Computed values

According to WC, trigonal ordered Cd₀.₅Zn₀.₅Se (P3m1) has a formation energy from the elements of -0.59 eV per atom. According to DFT (PBEsol), tetragonal WO₃ (P4/nmm) has a volume of 13.9 A^3/atom. In experiments on it, the volume is 13.83 Å³/atom (diffraction). At the HSE06 hybrid DFT level, Mg3CdGe4O8 (Pm) shows a theoretical smallest direct gap of 2.425 eV. At the DFT-LDA level, cubic CO₂ (Fd3̄m) shows a calculated density of 2.372 g/cm³, a mean distance to the closest neighbouring atom of 1.357 Å, a unit-cell parameter a of 6.270 Å and an average distance from the C site to its 4 nearest neighbors of 1.357 Å. Measurements on CO2 (solid, Pa-3) find a density of 1.56 g/cm³ (solid). According to SCAN, hexagonal Na₆CTe (P6̄m2) has a theoretical band gap of 0.00 eV. According to PBE+U, glaserite-type K₃YV₂O₈ has a volume of 17.2 A^3/atom. Measurements on it find a volume of 16.37 Å³/atom (293 K, diffraction). At the DFT (PBE) level, triclinic Li₃Te₄TaO₁₂ (P1) (biaxially strained by -2.25% in the (001) plane) shows a unit-cell parameter a of 5.546 Å, a b-axis length of 6.426 Å, a lattice parameter c of 8.103 Å, a calculated density of 5.277 g/cm³, a mean distance to the closest neighbouring atom of 1.916 Å and a min. Li–1NN distance of 1.893 Å. At the DFT-LDA level, orthorhombic Ge₃SO₆ (Cmcm) shows a volume of 14.1 A^3/atom. According to DFT (PBEsol), orthorhombic ZrSi₃O₈ (Cmmm) has a volume of 9.0 A^3/atom. At the PW91 level, a sheet of TiSnS4 (+1.2% biaxial strain in its plane) shows an E(ε) − E(0) of 2.635 meV atom⁻¹ and a mean in-plane stress (σxx + σyy)/2 (negative in compression) of 0.923 N/m. According to DFT (PBEsol), tetragonal ordered ZnSe₀.₂₅Te₀.₇₅ (P4̄m2) has a direction-averaged hole mass mh (harmonic mean) of 0.191 mₑ. At the PET-OMat-S (machine-learned potential) level, tetragonal MnFePdNi₅ (P4/mmm) (biaxially strained by -0.75% in the (001) plane) shows an E(ε) − E(0) of 0.822 meV atom⁻¹ and an avg. in-plane stress (+ = tension) of -1.506 GPa. According to rev-vdW-DF2, rhombohedral NaPO₃ (R3m) (remark: doubtful) has an average distance from the Na site to its 3 nearest neighbors of 2.329 Å. According to SevenNet-l3i5 (machine-learned potential), trigonal ordered Sn₀.₂₅Si₀.₇₅O₂ (P3m1) has a lowest Γ-point phonon frequency excluding acoustic modes (imaginary reported as negative) of -190.2 cm^-1. At the WC level, monoclinic AuIn₄ (C2/m) shows a theoretical band gap of 0.00 eV. According to DFT (PBE), monoclinic Cr₂HfTiN₄ (P2/m) has a net spin moment of 0.51 μ_B/atom. At the PBEsol+D3(BJ) level, cubic diamond (C) (biaxially strained by +3% in the (110) plane) shows a lowest Γ-point phonon frequency excluding acoustic modes (imaginary reported as negative) of 1207 cm^-1. At the MS2 level, an isolated sheet of ordered TaSe₁.₅S₀.₅ shows a theoretical band gap of 0.00 eV. At the DFT (PBEsol) level, cubic V₆FeAu (Pm3̄) shows a volume of 13.0 A^3/atom. At the DFT-LDA level, a sheet of SnO2 shows an ionization potential (IP) of 8.67 eV. According to PET-OMat-S+D3(BJ) (machine-learned potential), tetragonal SnWO₅ (I4mm) (remark: without LO-TO splitting) has a highest phonon wavenumber at q = 0 (without LO–TO splitting) of 997 cm^-1. According to GLLB-SC, orthorhombic ZrSi₂O₆ (C222) (remark: doubtful) has a direction-averaged hole mass mh (harmonic mean) of 2.304 mₑ. According to HSE06@PBE, rhombohedral ordered Ga₀.₅Al₁.₅O₃ (R3) (+2.4% (0001) biaxial strain, out-of-plane dimension fixed) has a theoretical smallest direct gap of 5.640 eV. When Ga0.5Al1.5O3 (alloy, R-3c) is measured, the band gap is 7.88 eV (film, XPS energy-loss onset). At the TPSS level, Co2IrPd2Si5 (P4mm) (remark: doubtful: it includes the strain energy of another functional's geometry) shows a formation energy from the elements of -0.37 eV per atom.